DFT results

## WCrO6, sheet
DFT-PBE results
remark: doubtful
ionization energy: 7.8 eV

## TaSbO5 (I4mm), P = 6 GPa
DFT-PBEsol results
lattice constant a: 5.274 Å
cell parameter along the c axis: 8.917 Å
calculated density: 5.125 g/cm3
average distance from each atom to its closest neighbor: 1.877 Å
shortest Ta–X distance (X in the first shell): 1.824 Å
d_max from Ta to its first coordination shell: 1.904 Å

## SnHg3Se2Te2 (C2/m)
MACE-MPA-0 (machine-learned potential) results
atomic volume: 29 Å³/atom

## ordered W0.75Mo0.25ZrSi2 (Pm)
MACE-MPA-0 (machine-learned potential) results
G_VRH: 78.53 GPa
Young's modulus E in the Hill approximation: 205.6 GPa
ν_VRH: 0.309
polycrystalline longitudinal sound velocity: 5.942 km s⁻¹
transverse elastic wave velocity in the polycrystal: 3.123 km s⁻¹
Debye temperature (elastic): 413.1 K

## BeTe (F-43m)
GW (G0W0@PBE) results
calculated E_gap: 2.8 eV
expt.: band gap = 2.7 eV (zincblende)

## Fe4GaS8 (F-43m)
DFT-PBE results
remark: not the ground state
calculated E_gap: 0.0 eV

## SrTl intermetallic (Pm-3m)
WC results
atomic volume: 33 Å³/atom
expt.: volume = 32.92 Å³/atom (diffraction)

## PbCd2SeTe2 (Imm2), P = 4 GPa
DFT (LDA) results
calculated lowest direct bandgap: 1.264 eV

## Ni2GaBi intermetallic (Pmn21), -1.6% (001) biaxial strain
DFT-PBE results
d_max from Ni to its first coordination shell: 3.033 Å
(001) out-of-plane strain: 2.376 %

## alpha-Bi2Pd, starting from the P-1 structure
r2SCAN+D3(BJ) results
atomic volume: 25 Å³/atom
expt.: volume = 24.95 Å³/atom (diffraction)

## WMo (Ama2), +2.4% uniaxial strain along [010], other dimensions held
EAM (force field) results
E_strained − E_unstrained: 13.02 meV/atom
σ (uniaxial, tension positive): 10.43 GPa

## TeSe (P4/mmm), -0.75% uniaxial strain along [110]
PBEsol+SOC results
density of states N(E) averaged over approximately EF ± 0.2 eV: 0.541 states/eV per atom
average band velocity magnitude at EF: 13.71 10⁵ m/s
E_strained − E_unstrained: 0.287 meV/atom
σ (uniaxial, tension positive): -0.581 GPa